DFT results

orthorhombic K4Cu4SeS3 (Imm2) (-1.2% (010) biaxial strain) was studied in N12, where its theoretical band gap equals 0.6 eV.
Within r²SCAN, orthorhombic MoW2H3 (Cmcm) is found to have a volume of 9 Å³/atom.
CsLiZnTe2 (P3m1) was studied in optB86b-vdW, where its hole mass (harmonic mean over directions) equals 0.402 m_e.
tetragonal Hf3Ru2Ni (P4/mmm) was studied in r²SCAN, where its volume equals 17 Å³/atom.
cubic lithium thioantimonate (P-43m) (+1% biaxial (001) strain at constant perpendicular cell length) was studied in r²SCAN, where its lowest optical phonon at the zone centre (negative if imaginary) equals 126.0 cm⁻¹, its mean electronic relative permittivity equals 4.114 and its long-wavelength refractive index (mean over directions) equals 2.028.
orthorhombic Sb3GaN2As2 (Amm2) was studied in r²SCAN (remark: without LO-TO splitting), where its top optical phonon equals 487 cm-1.
Within r²SCAN, trigonal CaSnSeO6 (P312) is found to have a density of 4.884 g/cm³, a mean distance to the nearest neighbour of 1.903 Å, a lattice constant a of 5.119 Å, a lattice constant c of 5.001 Å and a mean distance from the Sn site to its 6 nearest neighbours of 2.055 Å.
trigonal Ta3MoSi2C2 (P3m1) was studied in rev-vdW-DF2 (remark: doubtful: it includes the strain energy of another functional's geometry), where its energy of formation equals -0.5 eV/atom.
orthorhombic WNbC2 (Amm2) (in the WMoC2 lattice) was studied in MS-PBEl, where its density of states within about 0.2 eV of the Fermi level equals 0.566 states/eV per atom.
Within LDA, monoclinic MgHgZn2Te2Se2 (C2) is found to have a volume of 27 Å³/atom.
monoclinic Au2Al2SSe3 (C2) was studied in r²SCAN, where its volume equals 24 Å³/atom.
Within PBEsol, trigonal In6N2P3As (P3m1) is found to have a volume of 22 Å³/atom.
hexagonal Zr3PtCu2Al3 (P-62m) was studied in EAM (force field) (remark: doubtful: it relaxed to a cell whose proportions differ from the given one's by over 8%), where its elastic constant C44 equals 31.52 GPa, its Poisson's ratio (Hill average) equals 0.412, its longitudinal speed of sound in a polycrystal equals 4.389 km/s, its transverse speed of sound in a polycrystal equals 1.696 km/s and its elastic Debye temperature equals 221.8 K.
rhombohedral Li2MgZnH6 (R3) (pressurized to 12 GPa) was studied in N12, where its volume equals 7 Å³/atom.
Within r2SCAN+D4, orthorhombic Ba4SeTe3 (Pmmm) is found to have a lowest optical phonon at the zone centre (negative if imaginary) of 44.00 cm⁻¹, a mean electronic relative permittivity of 5.225 and a long-wavelength refractive index (mean over directions) of 2.286.
Within r²SCAN, NaCl-type gallium(III) nitride (uniaxial strain ε = -1% along [001]) (remark: without LO-TO splitting) is found to have a top optical phonon of 313 cm-1. In the lab, unstrained GaN (F-43m) shows a highest zone-centre phonon of 552 cm⁻¹.